Simulation summary

Q: What does r2SCAN give for WTa5Al2 in P-4m2?
A: The mass per unit volume is 13.96 g/cm^3, the mean nearest-neighbour distance is 2.639 angstrom, the lattice parameter a is 5.138 angstrom, the lattice constant c is 5.149 angstrom and the ⟨d⟩ from the Ta site to its 14 NNs is 2.989 angstrom.

Task: estimate the r2SCAN result for Ti3Ir in Immm.
Answer: mass per unit volume 8.949 g/cm^3, mean nearest-neighbour distance 2.671 angstrom, lattice parameter a 3.075 angstrom, unit cell dimension b 4.439 angstrom, lattice constant c 9.131 angstrom and smallest separation between any iridium atom and another atom 2.662 angstrom

Q: What does PBEsol give for CdI2-type PtSe2?
A: The mass per unit volume is 9.867 g/cm^3, the mean nearest-neighbour distance is 2.516 angstrom, the lattice parameter a is 3.762 angstrom, the lattice constant c is 4.848 angstrom and the ⟨d⟩ from the Pt site to its 6 NNs is 2.516 angstrom.
Measurements on PtSe2 (P-3m1) find a density of 9.53 g/cm³ and a = 3.724, c = 5.062 Å (trigonal, C6).

Task: estimate the PBEsol result for LaPd4Si in Cmmm.
Answer: mass per unit volume 9.456 g/cm^3, mean nearest-neighbour distance 2.620 angstrom, lattice parameter a 5.590 angstrom, unit cell dimension b 8.565 angstrom, lattice constant c 4.348 angstrom and average distance from the Pd site to its first coordination shell 2.786 angstrom

Task: estimate the r2SCAN result for CaTlO3 in Pm-3m.
Answer: mass per unit volume 6.609 g/cm^3, mean nearest-neighbour distance 2.268 angstrom, lattice parameter a 4.189 angstrom and ⟨d⟩ from the Ca site to its 12 NNs 2.962 angstrom

Q: What does r2SCAN give for In2AlBSb4 in Amm2?
A: The mass per unit volume is 5.373 g/cm^3, the mean nearest-neighbour distance is 2.542 angstrom, the lattice parameter a is 4.316 angstrom, the unit cell dimension b is 8.655 angstrom, the lattice constant c is 12.48 angstrom and the average distance from the Sb site to its first coordination shell is 2.560 angstrom.

Q: What does r2SCAN give for Ag2MgSnS4 in Ama2?
A: The mass per unit volume is 4.236 g/cm^3, the mean nearest-neighbour distance is 2.443 angstrom, the lattice parameter a is 8.264 angstrom, the unit cell dimension b is 8.223 angstrom, the lattice constant c is 11.24 angstrom and the ⟨d⟩ from the Mg site to its 4 NNs is 2.474 angstrom.

Q: What does r2SCAN give for La2TaPt4Si3 in P-4m2?
A: The mass per unit volume is 11.58 g/cm^3, the mean nearest-neighbour distance is 2.650 angstrom, the lattice parameter a is 4.317 angstrom, the lattice constant c is 10.19 angstrom and the ⟨d⟩ from the La site to its 16 NNs is 3.314 angstrom.

Task: estimate the PBEsol result for Gd4BiSbN4 in P4/mmm.
Answer: mass per unit volume 8.221 g/cm^3, mean nearest-neighbour distance 2.500 angstrom, lattice parameter a 3.950 angstrom, lattice constant c 13.15 angstrom and ⟨d⟩ from the N site to its 4 NNs 2.229 angstrom

Task: estimate the HSE06 result for Ag2CdGeSSe3 in Cm.
Answer: mass per unit volume 5.400 g/cm^3, mean nearest-neighbour distance 2.410 angstrom, lattice parameter a 8.188 angstrom, unit cell dimension b 8.300 angstrom, lattice constant c 7.290 angstrom and ∠(a, c) of the conventional cell 123.8 deg

Task: estimate the PBEsol result for Fe2Te3 in R-3.
Answer: mass per unit volume 8.248 g/cm^3, mean nearest-neighbour distance 2.523 angstrom, lattice parameter a 6.609 angstrom, lattice constant c 15.79 angstrom and average distance from the Fe site to its first coordination shell 2.573 angstrom

Q: What does HSE06 give for iodide of Millon's base (Hg2NI)?
A: The mass per unit volume is 7.905 g/cm^3, the mean nearest-neighbour distance is 2.423 angstrom, the lattice parameter a is 6.790 angstrom, the lattice constant c is 11.41 angstrom and the average distance from the I site to its first coordination shell is 3.540 angstrom.
In experiments on it, a = 6.73, c = 11.45 Å (diffraction).